Computed values

Q: What does DFT (r2SCAN) give for CaYCdAg [#216]?
A: The density is 5.715 g/cm³, the mean distance to the nearest neighbour is 3.206 Å, the lattice constant a is 7.404 Å and the mean distance from the Cd site to its 8 nearest neighbours is 3.206 Å.

Q: What does DFT (r2SCAN) give for LiNbSe3 [R3c]?
A: The density is 4.974 g/cm³, the mean distance to the nearest neighbour is 2.471 Å, the lattice constant a is 6.617 Å, the lattice constant c is 17.79 Å and the mean distance from the Se site to its 4 nearest neighbours is 2.667 Å.

Task: estimate the r2SCAN+D3(BJ) result for ZrTiSe4Br4 [#5].
Answer: density 4.844 g/cm³, mean distance to the nearest neighbour 2.510 Å, lattice constant a 6.713 Å, lattice constant b 12.20 Å, lattice constant c 7.026 Å and β of the conventional cell 112.7 °

Q: What does DFT (r2SCAN) give for SnGe2 [#58]?
A: The density is 6.249 g/cm³, the mean distance to the nearest neighbour is 2.590 Å, the lattice constant a is 6.283 Å, the lattice constant b is 7.058 Å, the lattice constant c is 3.163 Å and the mean distance from the Sn site to its 6 nearest neighbours is 2.862 Å.

Task: estimate the DFT (r2SCAN) result for BaSr2CaS4 [Cmmm].
Answer: density 3.599 g/cm³, mean distance to the nearest neighbour 2.973 Å, lattice constant a 8.574 Å, lattice constant b 12.11 Å, lattice constant c 4.274 Å and mean distance from Sr to its 6 nearest neighbours 3.030 Å

Q: What does DFT (r2SCAN) give for Sc3CuRh2Ga3 [#189]?
A: The density is 6.914 g/cm³, the mean distance to the nearest neighbour is 2.635 Å, the lattice constant a is 7.227 Å, the lattice constant c is 3.257 Å and the mean distance from the Cu site to its 9 nearest neighbours is 2.646 Å.

Task: estimate the DFT (r2SCAN) result for La2GaSe [R-3m].
Answer: density 5.889 g/cm³, mean distance to the nearest neighbour 3.104 Å, lattice constant a 4.251 Å, lattice constant c 23.05 Å and mean distance from the Ga site to its 6 nearest neighbours 3.143 Å

Q: What does r2SCAN+D3(BJ) give for Al4Se3SH4 [#1]?
A: The density is 2.549 g/cm³, the mean distance to the nearest neighbour is 1.843 Å, the lattice constant a is 3.695 Å, the lattice constant b is 6.396 Å, the mean distance from Se to its 3 nearest neighbours is 2.435 Å and the mean distance from S to its 3 nearest neighbours is 2.331 Å.

Q: What does DFT (r2SCAN) give for Rh2ZnAl [#225] ([001] axis strained uniaxially by +2%)?
A: The density is 9.302 g/cm³, the mean distance to the nearest neighbour is 2.586 Å, the shortest distance from Al to its first shell of neighbours is 2.586 Å, the longest distance from Al to its first shell of neighbours is 2.586 Å and the mean transverse strain is -0.612 %.

Q: What does DFT (r2SCAN) give for Pt8Ga [I4/mmm]?
A: The density is 19.90 g/cm³, the mean distance to the nearest neighbour is 2.728 Å, the lattice constant a is 8.309 Å, the lattice constant c is 3.942 Å and the mean distance from the Pt site to its 12 nearest neighbours is 2.779 Å.

Task: estimate the DFT (r2SCAN) result for HgBe4STe4 [#160].
Answer: density 5.578 g/cm³, mean distance to the nearest neighbour 2.387 Å, lattice constant a 4.008 Å, lattice constant c 50.02 Å and mean distance from the Be site to its first shell of neighbours 2.403 Å

Q: What does hybrid DFT (HSE06) give for double perovskite Rb2NaInF6?
A: The density is 4.192 g/cm³, the mean distance to the nearest neighbour is 2.304 Å, the lattice constant a is 8.750 Å and the mean distance from the Na site to its 6 nearest neighbours is 2.296 Å.
As measured, Rb2NaInF6 (Fm-3m) has a = 8.674 Å (cubic elpasolite).

Q: What does DFT (r2SCAN) give for ZnSe [R3m]?
A: The density is 5.270 g/cm³, the mean distance to the nearest neighbour is 2.452 Å, the lattice constant a is 4.000 Å, the lattice constant c is 49.23 Å and the mean distance from the Se site to its 4 nearest neighbours is 2.454 Å.
In experiments on ZnSe (F-43m), the density is 5.263 g/cm³.

Q: What does DFT (r2SCAN) give for ordered In0.2Ga0.8P [#44]?
A: The density is 4.284 g/cm³, the mean distance to the nearest neighbour is 2.376 Å, the lattice constant a is 3.911 Å, the lattice constant b is 19.61 Å, the lattice constant c is 5.545 Å and the mean distance from the P site to its 4 nearest neighbours is 2.401 Å.

Task: estimate the DFT-PBEsol result for Cd4SO3 [#8].
Answer: density 6.126 g/cm³, mean distance to the nearest neighbour 2.231 Å, lattice constant a 13.33 Å, lattice constant b 3.788 Å, lattice constant c 6.305 Å and β of the conventional cell 115.6 °

Task: estimate the DFT (r2SCAN) result for RbZnSb [P63/mmc].
Answer: density 4.483 g/cm³, mean distance to the nearest neighbour 3.034 Å, lattice constant a 4.548 Å, lattice constant c 11.28 Å and mean distance from the Rb site to its 12 nearest neighbours 3.852 Å
Experimentally, it has a = 4.547 Å (single crystal, 100 K, single-crystal X-ray diffraction).

Q: What does DFT (r2SCAN) give for CrGaV2O8 [C2/m]?
A: The density is 4.239 g/cm³, the mean distance to the nearest neighbour is 1.748 Å, the lattice constant a is 8.203 Å, the lattice constant b is 5.563 Å, the lattice constant c is 6.036 Å and the β of the conventional cell is 90.07 °.

Q: What does rVV10 give for Bi2Te5 [#12]?
A: The density is 6.652 g/cm³, the mean distance to the nearest neighbour is 3.072 Å, the lattice constant a is 14.91 Å, the lattice constant b is 4.378 Å, the lattice constant c is 9.039 Å and the β of the conventional cell is 116.7 °.

Q: What does DFT (r2SCAN) give for Hf2Ta3MoC6 [#164]?
A: The density is 12.98 g/cm³, the mean distance to the nearest neighbour is 2.237 Å, the lattice constant a is 3.184 Å, the lattice constant c is 15.56 Å and the mean distance from the Mo site to its 6 nearest neighbours is 2.221 Å.

Task: estimate the DFT (r2SCAN) result for Co2ZnSn [#225] (+1.6% (110) biaxial strain).
Answer: density 9.307 g/cm³, mean distance to the nearest neighbour 2.569 Å, shortest distance from Co to its first shell of neighbours 2.566 Å, longest distance from Co to its first shell of neighbours 2.627 Å and strain normal to the (110) plane -1.142 %

Q: What does DFT (r2SCAN) give for TiTa2SiC4 [P3m1]?
A: The density is 7.848 g/cm³, the mean distance to the nearest neighbour is 2.003 Å, the lattice constant a is 3.282 Å, the lattice constant c is 11.02 Å and the mean distance from the Ta site to its 4 nearest neighbours is 2.070 Å.

Q: What does DFT (r2SCAN) give for HfOsP [#189]?
A: The density is 14.72 g/cm³, the mean distance to the nearest neighbour is 2.521 Å, the lattice constant a is 6.381 Å, the lattice constant c is 3.837 Å and the mean distance from the Hf site to its 15 nearest neighbours is 2.971 Å.
As measured, it has a = 6.417, c = 3.792 Å (ordered Fe2P type).

Q: What does DFT (r2SCAN) give for Ga3B3As4Sb2 [P3m1]?
A: The density is 5.480 g/cm³, the mean distance to the nearest neighbour is 2.283 Å, the lattice constant a is 3.806 Å, the lattice constant c is 18.95 Å and the mean distance from the Ga site to its 4 nearest neighbours is 2.424 Å.

Task: estimate the DFT-PBEsol result for LaAu5Zn [#119].
Answer: density 14.87 g/cm³, mean distance to the nearest neighbour 2.779 Å, lattice constant a 7.082 Å, lattice constant c 5.296 Å and mean distance from the La site to its 12 nearest neighbours 3.212 Å